Simulation summary

## Ba2PtCuSb2 (P-6m2, #187)
GGA-PBEsol results
a-axis length: 4.527 Å
unit-cell edge length c: 9.649 Å
density: 7.533 g/cm^3
mean distance to the closest neighbouring atom: 2.921 Å

## CuCdInS3 (Cm)
r²SCAN results
remark: doubtful: the gap is so narrow that the bands may be inverted
hole conductivity effective mass (directional harmonic mean): 0.246 mₑ

## NaGaTe2 (I4/mcm)
r²SCAN results
computed band gap: 0.56 eV

## InN (F-43m)
r²SCAN results
mean atomic volume: 15.7 Å3/atom
experiment: InN (P63mc): volume = 15.39 Å³/atom (diffraction)

## ZrTi3B2S2 (P3m1, #156)
SevenNet-0 (machine-learned potential) results
Hill shear modulus: 69.29 GPa
modulus of elasticity (Hill average): 182.1 GPa
second-order elastic constant C11: 230.3 GPa
second-order elastic constant C12: 132.3 GPa
second-order elastic constant C13: 121.8 GPa
second-order elastic constant C33: 257.6 GPa

## Sb6WO12 (R-3, #148)
r²SCAN results
remark: doubtful
hole conductivity effective mass (directional harmonic mean): 1.315 mₑ

## KLi2VO4 (I-42m, #121)
PET-MAD-S 1.6 (machine-learned potential) results
mean atomic volume: 12.4 Å3/atom

## TiIrGeSi (Cmmm), on the lattice of RuIrGeSi
r²SCAN results
mean density of states in a window of roughly ±0.2 eV centred on EF: 0.657 states/eV per atom

## ilmenite-type ZnSiO3 (R-3, #148), external pressure of 5 GPa
r2SCAN+D3(BJ) results
lowest ω_opt(Γ) (< 0 if imaginary): 161.0 1/cm
direction-averaged optical dielectric constant: 3.503
mean long-wavelength refractive index: 1.871
refractive index difference ne − no: 0.019
experiment: ZnSiO3 (amorphous) at ambient pressure: refractive index = 1.65 (at 589 nm)

## Pb3P4 (P-43m, #215)
r²SCAN results
Hill shear modulus: 20.58 GPa
modulus of elasticity (Hill average): 51.64 GPa
second-order elastic constant C11: 54.14 GPa
second-order elastic constant C12: 25.59 GPa
second-order elastic constant C44: 26.29 GPa

## MgZn3STeSe2 (Pmm2, #25)
r²SCAN results
remark: doubtful
hole conductivity effective mass (directional harmonic mean): 0.576 mₑ

## CoC2N2S2 (C2/m, #12), external pressure of 1.5 GPa
rVV10 results
magnetization M: 0.14 μ_B/atom

## LiGaSeS (I2_12_12_1, #24)
DFT-LDA results
mean atomic volume: 20.7 Å3/atom

## NbVCN (P-6m2)
GGA-PBEsol results
magnetization M: 0.11 μ_B/atom

## Ca2OS (R-3m)
LAK results
me*: 0.51 mₑ

## YZn2Ga2 (I4/mmm, #139), external pressure of 3 GPa
r²SCAN results
lowest ω_opt(Γ) (< 0 if imaginary): 82.05 1/cm

## TiTaMg2 (P4/mmm, #123), constrained to the TiTaIn2 lattice
PBEsol+SOC results
magnetization M: 0.23 μ_B/atom

## NbPt (P4/nmm), on the lattice of WPt
r²SCAN results
resistivity ρ at 300 K: 11.1 μΩ cm

## LiSiNO (Pmmn, #59)
DFT-LDA results
me*: 0.54 mₑ

## V2MoRe (F-43m, #216), constrained to the V2MoCr lattice
HSE03 results
computed band gap: 0.00 eV

## Ga3AlP2Sb2 (R3m, #160)
GGA-PBEsol results
computed band gap: 0.00 eV

## Zr6BSi2 (P-62m, #189)
MACE-MPA-0 (machine-learned potential) results
lowest ω_opt(Γ) (< 0 if imaginary): 96.68 1/cm

## Al2PAs (P3m1, #156), +1.5% axial strain in the [0001] direction
GGA-PBEsol results
static dielectric constant κ: 11.1

## NdOF (P4/nmm, #129)
GGA-PBEsol results
largest on-site spin moment: 2.868 μB